DFT results

formula, space group, case, lab value, theory, remark, result
AgCuIrRu, No. 156, -, -, PET-MAD-S 1.6 (machine-learned potential), -, G_VRH 86.88 GPa; polycrystalline Young's modulus (Hill) 225.2 GPa; C11 377.2 GPa; C12 137.1 GPa; C13 87.90 GPa; C33 297.8 GPa
α-GeTe, No. 160, pressurized to 3 GPa, "GeTe (R3m) at ambient pressure: shear modulus 23.4 GPa (ultrasonic pulse-echo time of flight), Young's modulus 50.9 GPa (resonant ultrasound spectroscopy at room temperature)", PET-OMAD-S (machine-learned potential), -, G_VRH 29.50 GPa; polycrystalline Young's modulus (Hill) 74.78 GPa; C11 104.7 GPa; C12 27.38 GPa; C13 42.54 GPa; C33 59.25 GPa
RuCoSi2, P4/mmm, -, -, PET-OMat-S (machine-learned potential), -, G_VRH 91.94 GPa; polycrystalline Young's modulus (Hill) 242.5 GPa; C11 349.5 GPa; C12 171.3 GPa; C13 147.3 GPa; C33 374.3 GPa
SiC, P3m1, -, "SiC (6H, P63mc): Young's modulus 450 GPa (approximate value); SiC (α, P63mc): shear modulus 197 GPa", PET-OMAD-S (machine-learned potential), -, G_VRH 154.3 GPa; polycrystalline Young's modulus (Hill) 368.3 GPa; C11 460.1 GPa; C12 87.44 GPa; C13 54.80 GPa; C33 488.8 GPa
CuAu-ordered GaInSb2, -, -, -, PET-OMAD-S (machine-learned potential), -, G_VRH 22.58 GPa; polycrystalline Young's modulus (Hill) 57.50 GPa; Γ-point frequency of the computational cell's topmost phonon branch 198.8 1/cm; mixing enthalpy with respect to F-43m GaSb and F-43m InSb 14.14 meV atom⁻¹; Voigt-Reuss-Hill Poisson ratio ν_VRH 0.273; longitudinal wave speed c_L in a polycrystal 3.583 km/s
Cd2STe, No. 160, -, -, PET-OMAD-S (machine-learned potential), -, G_VRH 13.21 GPa; polycrystalline Young's modulus (Hill) 36.24 GPa; C11 70.86 GPa; C12 36.19 GPa; C13 32.46 GPa; C33 79.86 GPa
scheelite O4SrW, No. 88, -, -, PET-OMAD-S (machine-learned potential), -, G_VRH 30.34 GPa; polycrystalline Young's modulus (Hill) 79.45 GPa; C11 116.7 GPa; C12 63.87 GPa; C13 42.48 GPa; C33 100.2 GPa
zinc-blende GaP, F-43m, -3% biaxial strain in the (111) plane, "unstrained GaP (F-43m): shear modulus 55.3 GPa (isotropic average of measured elastic constants), Young's modulus 142 GPa, Poisson's ratio 0.31 (single crystal), longitudinal speed of sound 6.33 km/s", PBEsol, -, G_VRH 54.38 GPa; polycrystalline Young's modulus (Hill) 138.8 GPa; strain energy 23.70 meV atom⁻¹; Voigt-Reuss-Hill Poisson ratio ν_VRH 0.276; longitudinal wave speed c_L in a polycrystal 6.349 km/s
CsK2La3S6, No. 12, -, -, PBEsol, -, G_VRH 22.20 GPa; polycrystalline Young's modulus (Hill) 56.27 GPa; Γ-point frequency of the computational cell's topmost phonon branch 247.5 1/cm; mixing enthalpy with respect to R-3m KLaS2 and R-3m CsLaS2 14.61 meV atom⁻¹; Voigt-Reuss-Hill Poisson ratio ν_VRH 0.268; longitudinal wave speed c_L in a polycrystal 4.269 km/s
AsCHfZr, No. 156, -, -, SevenNet-l3i5 (machine-learned potential), doubtful: it relaxed to a cell whose proportions differ from the given one's by over 8%, G_VRH 55.91 GPa; polycrystalline Young's modulus (Hill) 151.2 GPa; C11 249.9 GPa; C12 125.5 GPa; C13 136.6 GPa; C33 236.8 GPa
rocksalt SbY, -, -, -, PBEsol, -, G_VRH 36.69 GPa; polycrystalline Young's modulus (Hill) 92.72 GPa; C11 161.2 GPa; C12 17.48 GPa; C44 22.56 GPa; Voigt-Reuss-Hill Poisson ratio ν_VRH 0.264
half-Heusler LuNiSb, No. 216, -, -, PET-OMAD-S (machine-learned potential), -, G_VRH 54.23 GPa; polycrystalline Young's modulus (Hill) 139.2 GPa; C11 205.4 GPa; C12 57.98 GPa; C44 44.07 GPa; Voigt-Reuss-Hill Poisson ratio ν_VRH 0.283
B1 SeZn, -, -, "SeZn (F-43m): shear modulus 29.1 GPa, Poisson's ratio 0.29, longitudinal speed of sound 4.37 km/s, transverse speed of sound 2.46 km/s; SeZn (zincblende, F-43m): Young's modulus 67 GPa", PET-OMAD-S (machine-learned potential), -, G_VRH 37.02 GPa; polycrystalline Young's modulus (Hill) 95.77 GPa; ΔE relative to the WZ phase 254.3 meV atom⁻¹; Voigt-Reuss-Hill Poisson ratio ν_VRH 0.294; longitudinal wave speed c_L in a polycrystal 4.399 km/s; polycrystalline shear wave velocity 2.378 km/s
wurtzite CdSe, No. 186, -, "shear modulus 15.3 GPa, Young's modulus 42 GPa, C11 74.1 GPa, C12 46.1 GPa, C13 39.26 GPa (single crystal, 300 K)", PBEsol, -, G_VRH 14.81 GPa; polycrystalline Young's modulus (Hill) 40.58 GPa; C11 72.93 GPa; C12 44.50 GPa; C13 37.99 GPa
IrCu, P4/mmm, -, -, PET-OMAD-S (machine-learned potential), -, G_VRH 82.10 GPa; polycrystalline Young's modulus (Hill) 220.6 GPa; C11 358.2 GPa; C12 228.3 GPa; C13 177.7 GPa; C33 271.1 GPa
AsCa6I3P2, No. 12, -, -, PET-OMAD-S (machine-learned potential), -, G_VRH 20.45 GPa; polycrystalline Young's modulus (Hill) 50.65 GPa; Γ-point frequency of the computational cell's topmost phonon branch 268.6 1/cm; mixing enthalpy with respect to R-3m Ca2PI and R-3m Ca2AsI 0.242 meV atom⁻¹; Voigt-Reuss-Hill Poisson ratio ν_VRH 0.238; longitudinal wave speed c_L in a polycrystal 4.053 km/s